Computed values

When Sc2PbHfO6 (Pmn21) is calculated with r²SCAN, the directional harmonic mean hole mass ⟨1/mh*⟩⁻¹ is 1.808 m0.

When monoclinic PtPdNi2Ge4 (Pm) (under uniaxial strain of -3.6% in the [010] direction) is calculated with DFT-LDA, the density of states within about 0.2 eV of the Fermi energy is 0.330 states/eV per atom.

When rhombohedral InGa4N5 (R3m) is calculated with PET-OMat-S (machine-learned potential), the volume is 12.6 Å^3/atom.

We ran MACE-MPA-0 (machine-learned potential) on tetragonal Fe4RhCo3 (P4/mmm) and found that its volume is 12.2 Å^3/atom.

When trigonal CaAl2Si2 (P-3m1) is calculated with GGA-PBEsol, the density of states within about 0.2 eV of the Fermi energy is 0.147 states/eV per atom, the unscreened plasma energy averaged over polarisation directions is 2.396 eV, the intraband plasma energy for polarisation parallel to the c axis is 1.863 eV, the directionally averaged resistivity–mean free path product is 48.98 10⁻¹⁶ Ω m², the basal-plane resistivity scaling figure of merit (ρ0λ) is 43.21 10⁻¹⁶ Ω m² and the c-axis resistivity scaling figure of merit (ρ0λ) is 66.85 10⁻¹⁶ Ω m².

We ran GGA-PBEsol on YRe2SiC (Cmcm) and found that its volume is 15.3 Å^3/atom.

When trigonal HfTiVN3 (P3m1) is calculated with PET-OMAD-S (machine-learned potential), the incompressibility is 260 GPa.

When tetragonal Pb2TiTaO6 (P4/mmm) (under uniaxial strain of -0.5% in the [100] direction) is calculated with TPSS, the density of states within about 0.2 eV of the Fermi energy is 0.287 states/eV per atom and the spin polarization ratio near the Fermi energy is 24.84 %.

When tetragonal BaMnPAs (I4/mmm) ((110) in-plane biaxial strain of -0.8%) is calculated with GGA-PBEsol (remark: doubtful), the density of states within about 0.2 eV of the Fermi energy is 0.440 states/eV per atom and the E_strained − E_unstrained is 1.469 meV per atom.

We ran GGA-PBE on monoclinic In3Al3Sb3PAs2 (Cm) (P = 2 GPa) (remark: doubtful: the gap is so narrow that the bands may be crossed or inverted) and found that its calculated direct gap Eg,dir is 0.139 eV.

Experimentally, unstrained WS2 (P63/mmc) has a volume of 17.68 Å³/atom (diffraction). When WS2 (P63/mmc) (+3% uniaxial strain along [1-100]) is calculated with GFN1-xTB (tight binding), the volume is 17.4 Å^3/atom.

We ran PET-OMat-S (machine-learned potential) on Ta2NbGe3 (P-3m1) and found that its volume is 18.3 Å^3/atom.